When greenockite (cadmium monosulfide) (+0.75% shear, axes [0001] and [1-100]) is calculated with DFT-PBEsol (remark: without LO-TO splitting), the highest zone-center phonon is 296 cm-1. Experiment gives CdS (F-43m) a highest zone-centre phonon of 246 cm⁻¹ (film, 4.1 nm, 100 K, in situ resonant Raman). We ran MACE-MPA-0+D3(BJ) (machine-learned potential) on ordered MgBr0.5I1.5 (space group Pm) (remark: without LO-TO splitting) and found that its highest zone-center phonon is 275 cm-1. We ran LDA (VWN) on TaRuNiCu (space group Pmmm) (lattice parameters set to TaRuPtCu values) and found that its density of states within about 0.2 eV of the Fermi level is 0.238 states/eV per atom and its largest spin moment on one atom is 0.000 μB. We ran DFT-PBEsol on YMn2Ga2 (space group I4/mmm) (remark: not the ground state) and found that its formation energy is -0.27 eV/atom. When ordered Ga0.5Al1.5NAs (space group P3m1) is calculated with PET-OMat-S (machine-learned potential), the formation energy is -0.37 eV/atom. When 3R-moly disulfide (space group R3m) (uniaxially strained by +3% along [0001]) is calculated with r²SCAN+rVV10, the energy relative to the unstrained cell is 1.518 meV/atom and the uniaxial stress, positive in tension is 1.050 GPa. When La4S2TeSeH4 (space group C2/m) is calculated with r²SCAN+D3(BJ), the electron effective mass is 0.42 m_e. When galena (lead monosulfide) (space group Fm-3m) is calculated with HSEsol, the calculated band gap is 0.70 eV. In the lab, it shows a band gap of 0.41 eV (direct). When Sc2ZrNbGe2 (space group P-4m2) is calculated with DFT-PBEsol, the density of states within about 0.2 eV of the Fermi level is 0.860 states/eV per atom. When NiAuTe (space group F-43m) is calculated with MACE-MPA-0 (machine-learned potential) (remark: without LO-TO splitting), the highest zone-center phonon is 150 cm-1. When ordered AuSn0.5Ge0.5Br3 (space group R-3) is calculated with DFT-PBEsol, the electron effective mass is 0.23 m_e. When Nb2Ni (space group I4/mcm) (+2.4% biaxial strain in the (100) plane, other dimensions held) is calculated with MACE-MPA-0 (machine-learned potential) (remark: without LO-TO splitting), the highest zone-center phonon is 214 cm-1. We ran r²SCAN+D3(BJ) on ZrVAs2 (space group P63mc) (lattice parameters set to ZrTiAs2 values) and found that its density of states within about 0.2 eV of the Fermi level is 0.728 states/eV per atom, its spin polarisation near the Fermi level is 44.65 % and its largest spin moment on one atom is 2.073 μB. When HfZr3C2N2 (space group Pmmm) is calculated with DFT-PBEsol, the formation energy is -1.49 eV/atom. When RbLi2YCl6 (space group R-3) (+5.4% shear strain between [0001] and [1-100]) is calculated with DFT-r2SCAN, the lowest optical phonon at the zone centre (negative if imaginary) is 38.27 cm⁻¹. We ran DFT-PBEsol on YScAlN3 (space group P3m1) (uniaxially strained by +1% along [0001]) (remark: without LO-TO splitting) and found that its highest zone-center phonon is 656 cm-1. When TiOsIn2 (space group F-43m) is calculated with RPA@r²SCAN, the formation energy is 0.10 eV/atom. We ran DFT-HSE06 on ScRhTe (space group F-43m) and found that its calculated smallest direct gap is 1.067 eV. When Sc4SnN2S (space group P-6m2) is calculated with DFT-PBEsol, the resistivity at 300 K is 19.2 μΩ cm. When ordered PbGe0.25Sn0.75 (space group P2) is calculated with DFT (LDA), the density of states within about 0.2 eV of the Fermi level is 0.187 states/eV per atom, the shear modulus (Hill average) is 19.94 GPa, the Young's modulus (Hill average) is 51.47 GPa, the Poisson's ratio (Hill average) is 0.290, the longitudinal speed of sound in a polycrystal is 2.946 km/s and the transverse speed of sound in a polycrystal is 1.601 km/s. When CsCl-type caesium iodide (at 1 gigapascals) is calculated with DFT (LDA), the bulk modulus is 22 GPa. When CsI (Pm-3m) at ambient pressure is measured, the bulk modulus is 12.6 GPa (295 K, average of room-temperature measurements in Landolt-Börnstein). We ran DFT-PBEsol on NbCo3Al2 (space group P4/mmm) (at 10 GPa) and found that its density of states within about 0.2 eV of the Fermi level is 0.487 states/eV per atom. We ran DFT-HSE06 on AuAg2Zn (space group P4/mmm) and found that its density of states within about 0.2 eV of the Fermi level is 0.291 states/eV per atom and its mean Fermi velocity is 11.10 10⁵ m/s. We ran DFT-r2SCAN on AlSiCN (space group P3m1) (-3% biaxial strain in the (11-20) plane) and found that its calculated smallest direct gap is 4.994 eV. When Hg2AsI2 (space group P-1) is calculated with r²SCAN+D3(BJ)-ATM, the hole mass (harmonic mean over directions) is 0.875 m_e. We ran DFT-HSE06 on CdSnZn2Te4 (space group C2/m) (+3% isotropic strain within the (010) plane) and found that its calculated band gap is 0.00 eV. When inverse Heusler Mn2FeGa (space group F-43m) (-3% (001) biaxial strain, out-of-plane dimension fixed) is calculated with DFT-PBEsol (remark: doubtful), the magnetic moment is 0.28 μB/atom. When unstrained Mn2FeGa (tetragonal Heusler (D0_22-type), I4/mmm) is measured, the saturation moment per atom is 0.1775 μB (5 K, magnetometry). We ran DFT-HSE06 on BePbPAs (space group I212121) and found that its calculated band gap is 0.41 eV. We ran DFT-HSE06 on zinc-blende magnesium telluride (uniaxially strained by -3.6% along [001]) and found that its calculated smallest direct gap is 3.188 eV. Experiment gives unstrained MgTe (F-43m) a band gap of 3.6 eV. When ordered AgAlS0.5Te0.5Se (space group C2) is calculated with DFT-PBEsol, the electron effective mass is 0.13 m_e. When Cu2CdSiSSe3 (space group Cm) (+0.8% uniaxial strain along [100]) is calculated with DFT-HSE06, the lattice constant a is 8.075 Å, the lattice constant b is 8.050 Å, the lattice constant c is 6.703 Å, the density is 5.083 g/cm³, the mean distance to the nearest neighbour is 2.300 Å and the shortest distance from Cd to its first shell of neighbours is 2.597 Å. When ordered Li3Sb0.5As0.5 (space group P4/mmm) (SL with (m, n) = (1, 1)) is calculated with DFT-PBEsol, the volume is 15.8 Å³/atom.